Calculations on MnGe in P213 (+0.75% biaxial strain in the (001) plane) with DFT (PBE) yield a DOS within ~0.2 eV of E_F of 0.387 states/eV per atom, a spin polarisation of the electronic states near the Fermi level of -37.88 % and a largest on-site spin moment of 2.332 Bohr magnetons. In the lab, unstrained MnGe (B20, P213) shows an ordered moment of 1.81 μB (for Mn, neutron powder diffraction).
Calculations on W₂Nb₃ in Fmmm with r2SCAN meta-GGA (remark: without LO-TO splitting) yield a highest-frequency Γ mode without LO–TO splitting of 213 cm⁻¹.
Calculations on Cd₄CBr₄ in I4/mmm with SevenNet-l3i5 (machine-learned potential) yield a minimum optical phonon frequency ω_min at the Γ point (imaginary modes negative) of 23.33 cm⁻¹.
Calculations on MoRu in P6̄m2 with DFT (PBEsol) yield a minimum optical phonon frequency ω_min at the Γ point (imaginary modes negative) of 140.0 cm⁻¹.
With DFT-LDA, we obtain for BaS in P6₃/mmc (started as wurtzite) an E_f of -2.10 eV per atom. Experiment gives BaS (NaCl type (B1), Fm-3m) a formation enthalpy of -440 kJ/mol (298 K).
Calculations on ScAlO₃ in Cm (+0.75% biaxial strain in the (100) plane) with DFT (PBEsol) yield a unit-cell parameter a of 12.41 Å, a cell length b of 3.133 Å, a c-axis length of 5.958 Å, a mass density of 3.561 g/cm³, a mean nearest-neighbour (NN) spacing of 1.868 Å and a minimum distance from Al to its nearest neighbors of 1.814 Å. In experiments on unstrained ScAlO3 (perovskite, Pnma), the density is 4.28 g/cm³.
With DFT (PBEsol), we obtain for TiWTaC₃ in P3m1 (-1% biaxial strain in the (0001) plane) a lattice strain Δd/d_0 of the (0001) planes of 0.841 %.
Calculations on ZnS₂O₅ in Pbcn with DFT (PBEsol) yield an atomic volume of 12.5 Å³ per atom.
With DFT (PBEsol), we obtain for MnFe₂CoNi₈ in C2/m (+2% uniaxial strain along [100]) a calculated band gap E_g of 0.00 eV.
With AM05, we obtain for B2 ZnAu in Pm3̄m a DOS within ~0.2 eV of E_F of 0.227 states/eV per atom.
Calculations on La3Ir4Fe4B6 in Fmm2 with r2SCAN meta-GGA yield a magnetic moment per atom of 0.18 μB per atom.
Calculations on L10 NiZn in P4/mmm (+3% biaxial strain in the (001) plane, other dimensions held) with DFT (PBE) yield a minimum optical phonon frequency ω_min at the Γ point (imaginary modes negative) of 187.5 cm⁻¹.